DFT results

Formula	Symmetry	Case	Functional	Remark	Result	experimental value
SrCd3O4	Pm-3m	-	PET-OMat-S (machine-learned potential)	-	G$_{Hill}$ 49.47 GPa; isotropic Young's modulus in the Voigt–Reuss–Hill (VRH) scheme 128.8 GPa; second-order elastic constant C$_{11}$ 175.5 GPa; second-order elastic constant C$_{12}$ 74.28 GPa; second-order elastic constant C$_{44}$ 48.73 GPa; ν$_{VRH}$ 0.301	-
ordered Cd$_{0.75}$Hg$_{0.25}$Te	P$\bar{4}$3m	ε$_{biax}$ = +1% in the (001) plane	Stillinger-Weber (force field)	-	strain energy 1.230 meV per atom; average in-plane stress (tensile positive) 0.576 GPa	-
aluminum orthoarsenate	I$\bar{4}$	(001) plane strained biaxially by +1.6%, remaining dimensions unchanged	GGA-PBEsol	-	⟨d$_{NN}$⟩ 1.706 Å; smallest first-neighbour distance of oxygen 1.696 Å; longest center-to-vertex distance in the O coordination polyhedron 1.757 Å	-
EuNd$_2$S$_4$	I$\bar{4}$2d	-	PBE+U	4f levels left out	calculated E$_g$ sampled on the k-grid (possibly larger than the full-zone gap, set to 0 when less than 0.1 eV) 1.34 eV	-
Ag$_3$Au$_3$Sn$_2$	P$\bar{6}$m2	lattice fixed to that of Ag$_3$Cu$_3$Sn$_2$	r²SCAN	-	⟨d$_{NN}$⟩ 2.803 Å; ⟨d$_{NN}$⟩ (Au site, 12-fold coordination) 2.864 Å	-
TlCd	P4/mmm	-	PET-OMat-S (machine-learned potential)	doubtful: it relaxed to a cell whose proportions differ from the given one's by over 8%	atomic volume 28.0 Å3/atom	-
Sr2MgGe2O7	P-421m	-	PBE+D3(BJ)	doubtful: it includes the strain energy of another functional's geometry	ΔH$_f$ -2.44 eV per atom	-
ZrPt	Pm$\bar{3}$m	-	GGA-PBEsol	-	atomic volume 18.2 Å3/atom	volume = 18.13 Å³/atom (diffraction)
HgZnSTe	Pmm2	-	GGA-PBE	without LO-TO splitting	highest optical phonon frequency at Γ 224 cm^-1	-
ordered Sc$_{0.5}$Al$_{0.5}$N	R$\bar{3}$m	-	PET-OMat-S (machine-learned potential)	-	bulk modulus K 216 GPa	-
Mn$_3$S$_2$Se	I$\bar{4}$m2	ferromagnetic	GGA-PBE	-	calculated electronic band gap 0.00 eV	-
PdPtSi	P-62m	-	GGA-PBEsol	doubtful: it includes the strain energy of another functional's geometry	ΔH$_f$ -0.77 eV per atom	-
Ge$_8$SiC	Imm2	[100], [010] shear strain component = +2.25%	LDA	-	calculated electronic band gap 0.00 eV	-
orthorhombic YBa$_2$Cu$_3$O$_7$	-	+3% axial strain along [100] at fixed cross-section	r²SCAN	doubtful	density of electronic states g(E) within roughly 0.4 eV on either side of the Fermi level 0.318 states/eV per atom; strain energy 7.201 meV per atom	-
wurtzite gallium monoarsenide	P6$_3$mc	-	PET-OMat-S (machine-learned potential)	-	atomic volume 23.8 Å3/atom	GaAs (F-43m): volume = 22.59 Å³/atom (diffraction)
ordered Al$_2$S$_{1.5}$Se$_{1.5}$	P2/m	-	PBE+D3(BJ)	-	⟨d$_{NN}$⟩ (Al site, 6-fold coordination) 2.524 Å	-
EuSnN2	P3m1	-	MACE-MPA-0 (machine-learned potential)	-	atomic volume 17.9 Å3/atom	-
GaBP$_2$	P$\bar{4}$m2	(001) plane strained biaxially by -3%, remaining dimensions unchanged	PET-MAD-S 1.6 (machine-learned potential)	-	strain energy 25.38 meV per atom; average in-plane stress (tensile positive) -9.295 GPa	-
cadmium dichloride	P$\bar{4}$m2	-	PBE+D3(BJ)	-	ε$_s$ 8.4	-
KLiNb2O6	R32	-	HSE06@PBE	-	calculated minimum direct band gap 3.822 eV	-
CuSr$_2$CBr	P4mm	lattice fixed to that of NaSr$_2$CBr	GGA-PBEsol	-	density of electronic states g(E) within roughly 0.2 eV on either side of the Fermi level 0.415 states/eV per atom	-
yttrium oxytelluride	I4/mmm	-	GGA-PBE	-	ε$_s$ 27.9	-
cubic zirconium(IV) oxide	Fm$\bar{3}$m	-	GGA-PBEsol	-	longitudinal acoustic velocity (polycrystalline average) 7.987 km s⁻¹; transverse sound velocity v$_t$ of the polycrystalline aggregate 4.186 km s⁻¹; Debye temperature from elastic wave velocities 629.9 K	ZrO2 (phase not stated): longitudinal speed of sound = 7020 m/s (ceramic, sample density 5.70 g/cm3), transverse speed of sound = 3660 m/s (ceramic, sample density 5.70 g/cm3)
Ba$_2$PbHfO$_6$	P4/mmm	-	MACE-MPA-0 (machine-learned potential)	without LO-TO splitting	highest optical phonon frequency at Γ 681 cm^-1	-